BeZnSeTe (Pmm2), biaxially strained by -2% in the (010) plane by r2SCAN meta-GGA → lowest zone-center optical phonon frequency (negative if imaginary) 84.83 cm⁻¹, ε∞ (isotropic average) 6.778, direction-averaged n(0) 2.603
vacancy-ordered double perovskite Rb2PtCl6 (Fm-3m), +0.5% biaxial strain in the (001) plane by r2SCAN meta-GGA → lowest zone-center optical phonon frequency (negative if imaginary) 48.27 cm⁻¹, ε∞ (isotropic average) 3.090, direction-averaged n(0) 1.758, ne − no 0.000; vs expt.: unstrained Rb2PtCl6 (Fm-3m): refractive index 1.817 (powder, at 589 nm, grain immersion in white light)
WS2, sheet, +1% biaxial strain in its plane by r2SCAN meta-GGA → lowest zone-center optical phonon frequency (negative if imaginary) 291.5 cm⁻¹
ZrSc2Pt3Hg3 intermetallic (Amm2) by PET-OMAD-S (machine-learned potential) → lowest zone-center optical phonon frequency (negative if imaginary) 51.96 cm⁻¹
ZrPdAuTl intermetallic (F-43m) by PET-OMat-S (machine-learned potential) → lowest zone-center optical phonon frequency (negative if imaginary) 69.56 cm⁻¹
CaBeSbH (P3m1) by SevenNet-0 (machine-learned potential) → lowest zone-center optical phonon frequency (negative if imaginary) 115.5 cm⁻¹
indium gallium aluminum antimonide (In2GaAlSb4) (P3m1) by PET-OMAD-S (machine-learned potential) → lowest zone-center optical phonon frequency (negative if imaginary) 29.59 cm⁻¹
RbAlAsH (P63mc) by GGA-PBEsol → lowest zone-center optical phonon frequency (negative if imaginary) 56.81 cm⁻¹, ε∞ (isotropic average) 6.128, direction-averaged n(0) 2.475, ne − no -0.507